| crystal | symmetry | system | method | GGA-PBEsol atomic volume [A^3/atom] | E_form at the PBEsol level [eV/atom] | largest atomic magnetic moment calculated with the PBEsol functional [μB] | observed |
|---|---|---|---|---|---|---|---|
| ScFe2Si2 | I4/mmm | compare: elements | DFT-PBEsol | 13.53 | -0.683 | 0.41 | ScFe2Si2 (Pbcm): volume 13.44 Å³/atom (diffraction) |